First-principles data

compound & space group & theory & remark & result & experimental value \\
\hline
CoSiP3 & P21 & r2SCAN meta-GGA & - & calculated least direct gap 0.57 eV & - \\
RbAsF$_{7}$B & P-1 & HSE06 hybrid DFT & - & calculated least direct gap 7.33 eV & - \\
Cs$_{3}$AsO$_{4}$ & I-42m & r2SCAN meta-GGA & - & calculated least direct gap 4.00 eV & - \\
MgTeO$_{4}$ & P2/c & HSE06 hybrid DFT & - & calculated least direct gap 3.76 eV & - \\
Cd$_{2}$AsI & I-42d & HSE06 hybrid DFT & - & calculated least direct gap 1.52 eV & - \\
SnSe & Cmc2$_{1}$ & HSE06 hybrid DFT & - & calculated least direct gap 1.10 eV & SnSe (orthorhombic, Pnma): smallest direct gap = 1.2 eV (300 K) \\
TcLiO$_{4}$ & Fd-3m & HSE06 hybrid DFT & - & calculated least direct gap 4.67 eV & - \\
Na2ZnSn5 & I-42d & r2SCAN meta-GGA & - & calculated least direct gap 0.68 eV & - \\
KGeBrF$_{2}$ & Pnma & HSE06 hybrid DFT & - & calculated least direct gap 4.90 eV & - \\
BeK$_{4}$Sb$_{2}$ & R-3m & r2SCAN meta-GGA & - & calculated least direct gap 1.48 eV & - \\
NaAlC$_{2}$O$_{6}$ & R-3 & HSE06 hybrid DFT & - & calculated least direct gap 7.48 eV & - \\
TeO2 & Pnma & HSE06 hybrid DFT & - & calculated least direct gap 4.38 eV & TeO2 (alpha-TeO2 (paratellurite), P41212): smallest direct gap = 3.79 eV (powder, diffuse reflectance spectroscopy) \\
InHg$_{2}$LiTe$_{4}$ & I-42m & HSE06 hybrid DFT & - & calculated least direct gap 1.21 eV & - \\
InCsSe$_{2}$ & I-42d & HSE06 hybrid DFT & - & calculated least direct gap 2.26 eV & - \\
PdInGaTe4 & I-4 & HSE06 hybrid DFT & - & calculated least direct gap 1.57 eV & - \\
Cu$_{4}$SBr$_{2}$ & P2$_{1}$ & HSE06 hybrid DFT & - & calculated least direct gap 2.09 eV & - \\
Sr$_{6}$Si$_{2}$NH & C2/m & HSE06 hybrid DFT & - & calculated least direct gap 0.99 eV & - \\
CuK$_{5}$Sb$_{2}$ & P6$_{3}$/mmc & HSE06 hybrid DFT & - & calculated least direct gap 1.22 eV & - \\
ScKO$_{2}$ & P6$_{3}$/mmc & HSE06 hybrid DFT & - & calculated least direct gap 6.03 eV & - \\
KAs$_{3}$O$_{4}$Cl$_{2}$ & P1 & HSE06 hybrid DFT & - & calculated least direct gap 3.98 eV & - \\
In$_{2}$Sr$_{3}$P$_{4}$ & Pnnm & r2SCAN meta-GGA & - & calculated least direct gap 0.99 eV & - \\
wurtzite-derived Zn$_{2}$SbN$_{3}$ & - & HSE06 hybrid DFT & - & calculated least direct gap 1.61 eV; density 6.30 g/cm³; energy above competing phases 165 meV/atom & Zn2SbN3 (alloy, P63mc): band gap = 1.55 eV (film, 4.25 K, near-band-edge photoluminescence) \\
Hg$_{3}$Zn$_{2}$P$_{2}$O$_{8}$ & P2$_{1}$/c & HSE06 hybrid DFT & - & calculated least direct gap 3.51 eV & - \\
Ta$_{2}$InTbO$_{8}$ & P2 & HSE06 hybrid DFT & 4f levels left out & calculated least direct gap 5.29 eV & - \\